Calculated properties

LDA predicts that trigonal TiNiS₂ (P3m1, No. 156) has an enthalpy of formation of -1.20 eV/atom.

In experiments on Al2CdSe4 (I-4), the band gap is 3.07 eV (single crystal, 85 K, transmittance and reflectance). HSE06 gives cubic Al₂CdSe₄ (Fd3̄m, No. 227) a theoretical band gap of 2.47 eV.

r²SCAN gives tetragonal PbC₄O₄ (P4/mmm, No. 123) an ε_elec from r2SCAN of 4.23.

Experimentally, KBH4 (P42/nmc) has a volume of 12.01 Å³/atom (diffraction). r2SCAN+rVV10 gives trigonal KBH₄ (P3m1, No. 156) an average volume per atom of 11.5 Å^3/atom.

r²SCAN gives Ca5Sn3 (I4/mcm) a theoretical band gap of 0.00 eV.

r²SCAN gives rhombohedral ZrSnB₂O₆ (R3̄, No. 148) an electron effective mass for density of states calculations of 3.85 m0, a m*e along the lightest axis of 1.38 m0, an electron effective mass in the heaviest direction of 1.50 m0, an energy separation to the next conduction band at the CBM of 0.21 eV, a m*_DOS,h of 5.37 m0 and a minimum eigenvalue of the hole effective-mass tensor of 1.50 m0.

r2SCAN+rVV10 gives orthorhombic Sn₂GaNa (C222₁, No. 20) a theoretical band gap of 0.43 eV.

r²SCAN gives antiperovskite Ca₃GeN a theoretical band gap of 0.00 eV.